Computed values

| Compound | Space group | System | Functional | Remark | Result | experimental value |
|---|---|---|---|---|---|---|
| PbSnSSe | R3m, No. 160 | external pressure of 2 GPa | r2SCAN meta-GGA | - | average volume per atom 25.9 A^3/atom | - |
| K₃TaO₈ | I-42m, No. 121 | (001) plane strained biaxially by +1.6% | r2SCAN meta-GGA | - | electron effective mass m* 1.51 m₀ | - |
| HfGe₂SiO₈ | C2/m, No. 12 | - | DFT-LDA | - | harmonic average of the effective mass of holes over crystal directions 1.621 m₀; arithmetic mean of the Voigt and Reuss shear moduli 138.1 GPa; Hill Young's modulus EH 351.2 GPa | - |
| Sn₂GeSiO₈ | P-4m2, No. 115 | - | LAK | - | computed Eg 3.33 eV | - |
| Eu₂InAl₃ | R-3m, No. 166 | - | WC | - | net spin moment 2.40 Bohr magnetons per atom | - |
| Pt₂NiCd | C2/m, No. 12 | - | LDA (VWN) | - | DOS near EF (about ±0.2 eV) 0.950 states/eV per atom; Fermi-surface average of vF 3.430 10⁵ m/s | - |
| tetragonal rutile SnO₂ | - | -2% [001] uniaxial strain | DFT-LDA | - | computed Eg 1.23 eV | unstrained SnO2 (rutile, P42/mnm): band gap = 3.7 eV |
| Pt₂PdNiSi₄ | Pm, No. 6 | - | DFT-LDA | doubtful: it includes the strain energy of another functional's geometry | formation energy -0.63 eV atom⁻¹ | - |
| Al₂GeSiO₇ | Cm, No. 8 | - | DFT-LDA | - | electron effective mass m* 0.45 m₀ | - |
| B₂NAs | P-4m2, No. 115 | - | GGA-PBEsol | - | minimum optical phonon frequency ω_min at the Γ point (imaginary modes negative) 304.6 cm^-1 | - |
| Pt₂Pd₂GeSi₃ | Pm, No. 6 | (001) plane strained biaxially by -1.5% | DFT-LDA | - | average volume per atom 14.6 A^3/atom | - |
| Hf₄AlGeC₂ | P-6m2, No. 187 | - | PET-OMat-S (machine-learned potential) | - | arithmetic mean of the Voigt and Reuss shear moduli 97.12 GPa; Hill Young's modulus EH 237.1 GPa; elastic tensor component C11 270.7 GPa; elastic tensor component C12 85.54 GPa; elastic tensor component C13 77.39 GPa; elastic tensor component C33 252.9 GPa | - |
| CuIn₂Al₃O₈ | Cm, No. 8 | - | DFT-LDA | - | max. atomic spin moment ms 0.001 μB | - |
| AgAlS₂ | P3m1, No. 156 | +2% [1-100] uniaxial strain | GGA-PBEsol | - | computed Eg 1.73 eV | unstrained AgAlS2 (I-42d): band gap = 3.19 eV (single crystal, 300 K, thermoreflectance) |
| TaNi | P4/nmm | at 7.5 GPa | GGA-PBEsol | - | cell length a 3.095 Å; length of lattice vector c 5.699 Å; density ρ 14.58 g/cm^3; mean nearest-neighbour (NN) spacing 2.540 Å; average distance from the Ta site to its 14 nearest neighbors 2.830 Å | - |
| ScAl₄BN₆ | P3m1, No. 156 | with the lattice vectors of YAl₄BN₆ | GLLB-SC | - | electron effective mass m* 1.74 m₀ | - |
| delafossite-type CuTaN₂ | - | (10-10) plane strained biaxially by +0.8% | RPBE+U | doubtful | electron effective mass m* 0.43 m₀ | - |
| 3C-SiC | - | +2% [001] uniaxial strain | GFN1-xTB (tight binding) | - | computed Eg 1.87 eV | unstrained SiC (3C, F-43m): band gap = 2.2 eV (bulk) |
| MgLa₂WO₆ | R-3, No. 148 | - | r2SCAN meta-GGA | - | computed lowest direct bandgap 0.456 eV | - |
| SrCaO₂ | P-6m2, No. 187 | +2% strain along [1-100], no Poisson relaxation | PBE+D3 | doubtful | electron effective mass m* 0.74 m₀ | - |
| Zr2WTiSi4 | Pm | -0.8% uniaxial strain along [100] | SevenNet-l3i5 (machine-learned potential) | - | average volume per atom 16.0 A^3/atom | - |
| PtPd₂NiSi₄ | Pm, No. 6 | - | MACE-MPA-0 (machine-learned potential) | without LO-TO splitting | highest phonon wavenumber at q = 0 (without LO–TO splitting) 374 cm^-1 | - |
| Ge₂BiSb₃Te₈ | R3m, No. 160 | (0001) plane strained biaxially by +0.5% | GGA-PBE | - | DOS near EF (about ±0.4 eV) 0.417 states/eV per atom; E_strain 0.336 meV atom⁻¹; average in-plane normal stress (+ tensile, − compressive) 0.321 GPa | - |
| Pb₃Sc₂O₅F₂ | I4/mmm, No. 139 | - | HSE06 hybrid DFT | - | computed Eg 3.43 eV | - |